First-principles data

r2SCAN+U+rVV10 gives Cl<sub>9</sub>Mo<sub>2</sub>Rb<sub>3</sub> (R3m) a volume of 27.1 Å³/atom. Measurements on Cl9Mo2Rb3 (P63/mmc) find a volume of 27.00 Å³/atom (diffraction). DFT (r2SCAN) predicts that LiO<sub>6</sub>SbSc<sub>2</sub> (Pmn2<sub>1</sub>) has a net magnetic moment of 0.00 μB/atom. r2SCAN+U predicts that Rb7V2Cl4F7 (I4/mmm) has a formation energy of -2.67 eV/atom. r2SCAN+rVV10 gives NaFe4S4 (Cmmm) a largest atomic moment of 3.06 μB, a magnetisation of 0.00 T and a lead of parallel spins over the best other order of -148 meV per magnetic atom.